Computed values

Ga3B4P7 in I-4m2, at 1.5 GPa; HSE06 hybrid DFT (remark: without LO-TO splitting); top optical phonon: 746 cm⁻¹
SrMg2Bi2 in I4/mmm, +1% biaxial strain in the (001) plane; HSE06 hybrid DFT (remark: without LO-TO splitting); top optical phonon: 246 cm⁻¹
Rh-Cu compound RhCu in Pm-3m, #221; optB88-vdW (remark: without LO-TO splitting); top optical phonon: 227 cm⁻¹
AlInPSb in P3m1, #156; PET-OMat-S (machine-learned potential) (remark: without LO-TO splitting); top optical phonon: 395 cm⁻¹
Hf2N2O in I4/mmm; r2SCAN meta-GGA (remark: without LO-TO splitting); top optical phonon: 819 cm⁻¹
Sn7C3 in Imm2; DFT (PBEsol) (remark: without LO-TO splitting); top optical phonon: 605 cm⁻¹
Ni-Cu-Al compound Ni2CuAl3 in Cmmm, #65, external pressure of 5 GPa; DFT (PBEsol) (remark: without LO-TO splitting); top optical phonon: 363 cm⁻¹
indium bismuth antimonide (In4BiSb3) in P-43m, #215, uniaxial strain ∥ [001]: +2.4%, transverse dimensions constant; vdW-DF2 (remark: without LO-TO splitting); top optical phonon: 134 cm⁻¹
SrNiSi2 in R-3m; r2SCAN meta-GGA (remark: without LO-TO splitting); top optical phonon: 334 cm⁻¹
Ru-Ni compound RuNi8 in I4/mmm, #139; MACE-MPA-0 (machine-learned potential) (remark: without LO-TO splitting); top optical phonon: 244 cm⁻¹
ScInGe2O7 in C2, #5; r2SCAN meta-GGA (remark: without LO-TO splitting); top optical phonon: 1002 cm⁻¹
Hg4ZnSSeTe3 in Cm, #8; PET-MAD-S 1.6+D3(BJ) (machine-learned potential) (remark: without LO-TO splitting); top optical phonon: 243 cm⁻¹
zirconium(IV) sulfide in R-3m, #166, ε_biax = +1% in the (0001) plane; rVV10 (remark: without LO-TO splitting); top optical phonon: 324 cm⁻¹ [expt.: unstrained ZrS2 (1T trigonal (phase I), P-3m1): highest zone-centre phonon = 332.7 cm⁻¹ (powder, Raman scattering)]
BaBi2O4 in C2/m, +2.4% biaxial strain in the (100) plane; r2SCAN+D3(BJ) (remark: without LO-TO splitting); top optical phonon: 672 cm⁻¹
Mo2Ru3Ni in P3m1, +1.5% shear strain between [11-20] and [1-100]; r2SCAN meta-GGA (remark: without LO-TO splitting); top optical phonon: 250 cm⁻¹
beryllium silver titanium selenide (BeAg2TiSe4) in I-4, #82, external pressure of 1 GPa; DFT (PBEsol) (remark: without LO-TO splitting); top optical phonon: 471 cm⁻¹
ScGe2TaO8 in I-4m2; r2SCAN meta-GGA (remark: without LO-TO splitting); top optical phonon: 938 cm⁻¹
lutetium gold copper germanide (Lu2AuCuGe2) in P3m1, #156; PET-OMAD-S (machine-learned potential) (remark: without LO-TO splitting); top optical phonon: 202 cm⁻¹
BaTiF6 in R-3m, +2.4% uniaxial strain along [11-20]; r2SCAN+D3(BJ) (remark: without LO-TO splitting); top optical phonon: 618 cm⁻¹
Ti-Pt-Al compound TiPt2Al in Fm-3m, #225; r2SCAN meta-GGA (remark: without LO-TO splitting); top optical phonon: 272 cm⁻¹
copper(II) metavanadate in P-1, #2; MACE-MPA-0+D3(BJ) (machine-learned potential) (remark: without LO-TO splitting); top optical phonon: 841 cm⁻¹
lutetium indium gallium nitride (Lu2In3Ga3N8) in P3m1, #156; r2SCAN meta-GGA (remark: without LO-TO splitting); top optical phonon: 705 cm⁻¹
Zn3Se2Te in P3m1, #156; PET-OMat-S (machine-learned potential) (remark: without LO-TO splitting); top optical phonon: 215 cm⁻¹
YSc4GaN6 in Pmmm; DFT (PBEsol) (remark: without LO-TO splitting); top optical phonon: 648 cm⁻¹